Computed values

| formula | symmetry | case | method | remark | result | observed |
|---|---|---|---|---|---|---|
| Cu6FeHfSb4 | I4mm | - | MACE-MPA-0 (machine-learned potential) | - | volume per atom 17.6 Å³ per atom | - |
| BiLi3 | P63/mmc | neutral Bi vacancy, 24-atom supercell | PBE0 | - | computed E_LUMO − E_HOMO 0.000 eV | - |
| I4PbSn | P2/m | freestanding sheet, N = 2 layers | HSE06@PBE | - | E_vac − E_VBM 6.31 eV | - |
| FeSb2 | Pnnm | (010)-oriented surface, film thickness 12.9 Å | PBE | doubtful | computed VBM–CBM gap 0.00 eV | bulk FeSb2 (Pnnm): band gap = 0.03 eV (single crystal, thermally activated resistivity) |